DFT results

As measured, Na2CO3 (C2/m) has a = 8.92, b = 5.245, c = 6.05 Å (single crystal, 295 K, single-crystal X-ray diffraction, on the paper's own axes). As measured, unstrained Na2CO3 (monoclinic, C2/m) has a density of 2.532 g/cm³. Calculations on natrite (Na2CO3) (under biaxial strain of +3% in the (010) plane) with DFT (PBE) yield an a-axis lattice constant of 9.228 angstrom, a lattice parameter b of 5.259 angstrom, a lattice parameter c of 6.328 angstrom, a volumetric mass density of 2.345 g/cm3, an average distance from each atom to its closest neighbor of 1.697 angstrom and a min. C–1NN distance of 1.301 angstrom.
With PET-MAD-S 1.6 (machine-learned potential), we obtain for the tungsten molybdenum nitride WMoN2 (#156) a volume of 10.1 Å3/atom.
Calculations on the Co-Pt-Cu compound Co2PtCu (#8) with MACE-MPA-0 (machine-learned potential) (remark: without LO-TO splitting) yield a maximum zone-center phonon frequency (no LO-TO splitting) of 226 cm-1.
With DFT (PBE), we obtain for the iron nickel titanium oxide FeNiTi2O6 (#146) (under biaxial strain of -2% in the (0001) plane) a net magnetic moment μ of 0.60 μB/atom.
Calculations on MoPI (#187) with DFT-LDA yield an average DOS within approximately ±0.2 eV of the Fermi level of 0.889 states/eV per atom, a spin polarisation in the vicinity of the Fermi level of 51.50 % and a maximum local spin moment of 1.543 Bohr magnetons.
With WC, we obtain for the strontium magnesium niobium oxide Sr3MgNb2O9 (#164) a calculated bandgap of 2.66 eV.
In experiments on ZnS (F-43m), the electronic permittivity is 5.13 (cubic) and the refractive index is 2.4 (cubic, at 632 nm, 298 K). In experiments on ZnS (wurtzite, P63mc), the size of the birefringence is 0.02. With DFT-LDA, we obtain for cubic ZnS a relative permittivity ε_r (electronic contribution, averaged over directions) of 6.122, an orientationally averaged refractive index in the long-wavelength limit of 2.474 and a birefringence n_∥ − n_⊥ relative to the optic axis of 0.000.
With DFT (PBE), we obtain for the iron cobalt boride FeCoB2 (#119) an average DOS within approximately ±0.2 eV of the Fermi level of 0.518 states/eV per atom, a spin polarisation in the vicinity of the Fermi level of -46.68 % and a maximum local spin moment of 1.609 Bohr magnetons.
Calculations on the Fe-Ni compound Fe3Ni2 (#12) (under biaxial strain of -2.4% in the (100) plane) with CHGNet 0.3.0 (machine-learned potential) (remark: doubtful: this method may have relaxed the cell to another structure than the given one) yield a total energy per atom referenced to zero strain of 6.568 meV per atom and a mean in-plane normal stress in the tension-positive convention of -3.101 GPa.
Calculations on AlB3N2As2 (#25) (external pressure of 4 GPa) with GLLB-SC yield a calculated E_g^dir of 1.102 eV.
With PBE+D3(BJ), we obtain for the tin cadmium oxide SnCdO2 (#129) (lattice parameters set to SnZnO2 values) an average distance from each atom to its closest neighbor of 2.214 angstrom and an avg. NN distance at the Cd site (4 neighbors) of 2.206 angstrom.
Calculations on GeSc2Te4 (#160) with DFT-LDA yield an average DOS within approximately ±0.2 eV of the Fermi level of 0.229 states/eV per atom.